Simulation summary

## In8Al2P8BiSb [Pm]
PET-MAD-S 1.6 (machine-learned potential) results
bulk modulus: 60 GPa

## TaMnRh₆ [P4/mmm]
SevenNet-l3i5 (machine-learned potential) results
bulk modulus: 224 GPa

## MgPd₅Al₄ [P4/mmm]
GGA-PBEsol results
bulk modulus: 146 GPa

## Ta4ZnTlC2 [P-6m2]
PET-OMAD-S (machine-learned potential) results
bulk modulus: 173 GPa

## AlCo₂Cu₅ [C2/m]
PET-OMat-S (machine-learned potential) results
bulk modulus: 145 GPa

## Ga₆P₄SbAs [C222]
r2SCAN meta-GGA results
bulk modulus: 78 GPa

## Ti5Nb4Ir [P4/mmm], on the lattice of Ti5Mo4Ir
GGA-PBEsol results
bulk modulus: 205 GPa

## Hf₂ZrNi₄Si₄ [Immm]
MACE-MPA-0 (machine-learned potential) results
bulk modulus: 172 GPa

## MnCoNbSi2 [I-4m2]
GGA-PBEsol results
remark: not the ground state
bulk modulus: 207 GPa

## Sr₂Ni₂As₂N [C2/m]
GGA-PBEsol results
bulk modulus: 68 GPa

## ZnHg2STe2 [P3m1]
GGA-PBEsol results
bulk modulus: 46 GPa

## CaN6 [P21/m]
PET-OMat-S (machine-learned potential) results
remark: doubtful: the cell is unstable against strain in DFT
bulk modulus: 20 GPa
measured: CaN6 (Fddd): bulk modulus = 31 GPa

## LiHg2TlTe4 [Ama2]
PET-OMAD-S (machine-learned potential) results
bulk modulus: 30 GPa

## RbAlP [C2/m], in the RbInP lattice
PET-MAD-S 1.6 (machine-learned potential) results
bulk modulus: 16 GPa

## manganese monosilicide [Pm-3m]
DFT-LDA results
bulk modulus: 252 GPa
measured: MnSi (P213): bulk modulus = 167 GPa (X-ray diffraction in a diamond anvil cell)

## Sr₅N₂Se₂ [C2/m]
MACE-MPA-0 (machine-learned potential) results
bulk modulus: 44 GPa

## KTi2F7 [Cmmm]
GGA-PBEsol results
bulk modulus: 91 GPa

## W₃Cu₂Al₄ [C2/m]
EAM (force field) results
bulk modulus: 117 GPa

## PtSeTe [C2/m]
rVV10 results
bulk modulus: 52 GPa

## TiNi₂Ga [P4/mmm]
HSE06 hybrid DFT results
bulk modulus: 163 GPa

## NaTaO₂ [P6₃/mmc]
GGA-PBEsol results
bulk modulus: 167 GPa

## NpSb [P4/mmm]
GGA-PBEsol results
bulk modulus: 83 GPa

## LiYPo2 [R-3m]
GGA-PBEsol results
bulk modulus: 34 GPa

## Ni₇Al [I4/mmm]
SevenNet-l3i5 (machine-learned potential) results
bulk modulus: 194 GPa